First-principles data

orthorhombic HfZr₂O₆ in Immm, #71, P = 8 GPa by DFT (PBEsol) → mean electron effective mass 0.76 m_e
rhombohedral Al₂AsP in R3m, #160, biaxially strained by +1.5% in the (112̄0) plane by DFT (PBE) → energy relative to the unstrained cell 4.866 meV/atom, mean in-plane stress, positive in tension 2.304 GPa
tetragonal BaCu₂PBr in I4mm, #107 by DFT (PBE) (remark: without LO-TO splitting) → highest zone-center phonon frequency 371 cm-1
trigonal HgZnSe₂ in P3m1, #156, +4.5% shear, axes [112̄0] and [11̄00] by DFT (PBEsol) → energy relative to the unstrained cell 2.669 meV/atom, shear stress 0.757 GPa
ZrCo6Ge3Si3 in P-6m2, +1.6% uniaxial strain along [1-100], other dimensions held by DFT (PBEsol) → density of states within about 0.4 eV of the Fermi level 0.705 states/eV per atom, energy relative to the unstrained cell 3.139 meV/atom, uniaxial stress, positive in tension 5.312 GPa
rhombohedral NaLiTa₂O₆ in R3, #146 by DFT (PBE) → theoretical band gap 3.37 eV
rock-salt InN in Fm3̄m, #225 by HSEsol → theoretical band gap 0.89 eV; vs experiment: InN (P63mc): band gap = 0.7 eV (photoluminescence)
hexagonal DyFePd₄ in P6̄m2, #187, cell parameters taken from DyFeNi₄ by DFT (PBEsol) (remark: doubtful) → density of states within about 0.2 eV of the Fermi level 1.486 states/eV per atom
Sn₃Se₅S, two-dimensional crystal by HSE06 hybrid DFT (remark: doubtful: the run may have ended in a false, metastable or unconverged electronic or spin state) → electron affinity 5.16 eV
hexagonal WTaS₄ in P6̄m2, #187 by optB86b-vdW → density of states within about 0.2 eV of the Fermi level 0.391 states/eV per atom
monoclinic Ga₅Al₃As₂Sb₆ in Pm, #6, uniaxially strained by +0.8% along [010] by DFT (PBEsol) → volume 27.4 Å³/atom
trigonal SnSi₅ in P3m1, #156, cell parameters taken from GeSi₅ by DFT (PBEsol) → density of states within about 0.2 eV of the Fermi level 0.123 states/eV per atom, shear modulus (Hill average) 41.87 GPa, Young's modulus (Hill average) 111.4 GPa, elastic constant C11 165.0 GPa, elastic constant C12 90.56 GPa, elastic constant C13 69.51 GPa
orthorhombic Al₄P₂AsSb in Pmm2, #25 by PBE0@PBE → theoretical band gap 1.81 eV
Sb2FeAlO6 in C2/m by r2SCAN meta-GGA → density of states within about 0.2 eV of the Fermi level 0.269 states/eV per atom, spin polarisation near the Fermi level -59.21 %
Ta2Mo2Co11Ni in Amm2, -1.5% biaxial strain in the (001) plane by EAM (force field) → volume 12.1 Å³/atom
orthorhombic Pb₂SSe in Pmm2, #25, uniaxially strained by -0.5% along [010] by PET-OMAD-S (machine-learned potential) (remark: doubtful) → volume 27.0 Å³/atom
Pt3PdGeSi3 in Pm by rev-vdW-DF2 → density of states within about 0.2 eV of the Fermi level 0.252 states/eV per atom
tetragonal In₂PAs in P4̄m2, #115, uniaxially strained by -1% along [001] by GFN1-xTB (tight binding) (remark: without LO-TO splitting) → highest zone-center phonon frequency 329 cm-1
alpha-CaF₂ by GW (G0W0@PBE) → theoretical smallest direct gap 10.91 eV; vs experiment: smallest direct gap = 12.1 eV (far-UV reflectance)
monoclinic Pt₃CoSi₄ in P2₁/m, #11 by DFT (PBEsol) → lattice constant a 5.389 Å, lattice constant b 3.518 Å, lattice constant c 11.80 Å, density 11.23 g/cm³, mean distance to the nearest neighbour 2.357 Å, β of the conventional cell 90.21 °
monoclinic CoNi₃Ge₂Si₂ in Pm, #6, +6.75% shear, axes [001] and [010] by PET-MAD-S 1.6 (machine-learned potential) → energy relative to the unstrained cell 16.77 meV/atom, shear stress 6.327 GPa
YAlO3 in R32 by MACE-MPA-0 (machine-learned potential) → elastic constant C44 68.87 GPa, Poisson's ratio (Hill average) 0.311, longitudinal speed of sound in a polycrystal 7.678 km/s, transverse speed of sound in a polycrystal 4.024 km/s, elastic Debye temperature 589.9 K; vs experiment: YAlO3 (Pnma): longitudinal speed of sound = 8.127 km/s (isotropic value from measured K); YAlO3 (perovskite structure, Pnma): transverse speed of sound = 4.57 km/s (polycrystal)
BiSb3Te6, sheet, +1% biaxial strain in its plane by DFT (PBEsol) → electron affinity 4.49 eV
Nb2O5 in Cmmm, +2.4% uniaxial strain along [100] by DFT (PBE) → volume 14.2 Å³/atom; vs experiment: unstrained Nb2O5 (C2/c): volume = 11.91 Å³/atom (diffraction)